Benchmark for LiCa2Si3 (Pnnm)

### Volume
| source | value | notes |
|---|---|---|
| r2SCAN | 21.5 Å³/atom | calculated |
| lab | 21.59 Å³/atom | diffraction |